Ni3Sn4 (C2/m): calculated and measured properties

### Band gap
| source | value | notes |
|---|---|---|
| SG4 | 0.00 eV | calculated |
| revPBE | 0.00 eV | calculated |
| LAK | 0.00 eV | calculated |
| HISS | 0.00 eV | calculated |
| r2SCAN+rVV10 | 0.00 eV | calculated |
| PBE | 0.00 eV | calculated |
| GAM | 0.00 eV | calculated |
| r2SCAN-L | 0.00 eV | calculated |
| TPSS | 0.00 eV | calculated |
| optB88-vdW | 0.00 eV | calculated |
| LDA | 0.00 eV | calculated |
| PBEsol | 0.00 eV | calculated |
| HSE06 | 0.00 eV | calculated |
| r2SCAN | 0.00 eV | calculated |
| experiment | 0 eV | metallic, no gap |

### Young's modulus
| source | value | notes |
|---|---|---|
| r2SCAN+D4 | 148 GPa | calculated |
| r2SCAN+rVV10 | 149 GPa | calculated |
| PBE | 123 GPa | calculated |
| vdW-DF-cx | 138 GPa | calculated |
| LDA | 152 GPa | calculated |
| rev-vdW-DF2 | 127 GPa | calculated |
| PBEsol | 143 GPa | calculated |
| LAK | 125 GPa | calculated |
| BLYP | 84.5 GPa | calculated |
| OFR2 | 142 GPa | calculated |
| HSE06 | 142 GPa | calculated |
| HSE06+D3 | 162 GPa | calculated |
| r2SCAN | 143 GPa | calculated |
| PBE0 | 144 GPa | calculated |
| experiment | 136 GPa | - |
| experiment | 133.3 GPa | 293 K, static compression test |

### Thermal expansion at 300 K
| source | value | notes |
|---|---|---|
| r2SCAN | 13.7 10⁻⁶/K | calculated |
| experiment | 13.7 10⁻⁶/K | monoclinic |
| experiment | 14 10⁻⁶/K | - |

### Volume
| source | value | notes |
|---|---|---|
| PBE0 | 17.52 Å³/atom | calculated |
| GAM | 18.32 Å³/atom | calculated |
| SevenNet-0 (machine-learned potential) | 18.3 Å³/atom | calculated |
| N12 | 17.31 Å³/atom | calculated |
| PBEsol | 17.47 Å³/atom | calculated |
| PBE+D3 | 17.68 Å³/atom | calculated |
| PBE | 18.35 Å³/atom | calculated |
| rev-vdW-DF2 | 18.02 Å³/atom | calculated |
| AM05 | 17.4 Å³/atom | calculated |
| r2SCAN | 17.74 Å³/atom | calculated |
| RPBE | 18.86 Å³/atom | calculated |
| HSE06 | 17.58 Å³/atom | calculated |
| LDA | 17.01 Å³/atom | calculated |
| PET-OMat-S (machine-learned potential) | 18.2 Å³/atom | calculated |
| experiment | 17.86 Å³/atom | diffraction |

### Formation energy
| source | value | notes |
|---|---|---|
| r2SCAN | -0.173 eV/atom | calculated |
| PBE+D3 | -0.267 eV/atom | calculated |
| r2SCAN+rVV10 | -0.214 eV/atom | calculated |
| PBEsol | -0.291 eV/atom | calculated |
| BLYP | -0.047 eV/atom | calculated |
| vdW-DF3-opt2 | -0.241 eV/atom | calculated |
| N12 | -0.399 eV/atom | calculated |
| r2SCANh | -0.19 eV/atom | calculated |
| vdW-DF2 | -0.032 eV/atom | calculated |
| r2SCAN0 | -0.138 eV/atom | calculated |
| PBE | -0.225 eV/atom | calculated |
| PBE0 | -0.255 eV/atom | calculated |
| LDA | -0.307 eV/atom | calculated |
| HSE06 | -0.256 eV/atom | calculated |
| experiment | -168 kJ/mol, or -0.249 eV/atom | formation enthalpy, 298 K |
| experiment | -177.3 kJ/mol, or -0.2625 eV/atom | formation enthalpy |